Calculated properties

LDA gives Heusler LaAg2In (compare: mixture) a volume in LDA of 21.70 Å³ per atom and a formation energy in LDA of -0.376 eV per atom. In experiments on it, the volume is 22.90 Å³/atom (diffraction).
LDA gives Ca3GaN in Pm-3m, cubic (compare: mixture) a volume in LDA of 21.39 Å³ per atom and a formation energy in LDA of -0.771 eV per atom.
LDA predicts that HoTiO3 in Pnma (compare: elements) (remark: 4f levels left out) has a volume in LDA of 10.81 Å³ per atom and a formation energy in LDA of -3.618 eV per atom.
LDA gives Li2PbSn2 in Cmmm (compare: mixture) a volume in LDA of 21.33 Å³ per atom and a formation energy in LDA of -0.267 eV per atom.